Simulation summary

We ran PBE+D3 on GaAlO3 (R3c) and found that its volume per atom is 9 Å^3/atom. When Ca4OF6 (P4_2/nmc) is calculated with LDA, the volume per atom is 14 Å^3/atom. We ran PBE+D3(BJ) on ordered MgBr0.5Cl1.5 (Cm) and found that its volume per atom is 23 Å^3/atom. We ran PBEsol on NbVO4 (Cmmm) and found that its volume per atom is 11 Å^3/atom. When Zr2N (P4_2/mnm) is calculated with SevenNet-0 (machine-learned potential), the volume per atom is 16 Å^3/atom. Experimentally, LiNi2Sn (Fm-3m) has a volume of 13.25 Å³/atom (diffraction). We ran PET-OMat-S (machine-learned potential) on Heusler LiNi2Sn and found that its volume per atom is 13 Å^3/atom. When ordered Hf0.5Zr0.5C (P4/mmm) is calculated with PBEsol, the volume per atom is 12 Å^3/atom. We ran vdW-DF-cx on TaNI (P3m1) and found that its volume per atom is 19 Å^3/atom.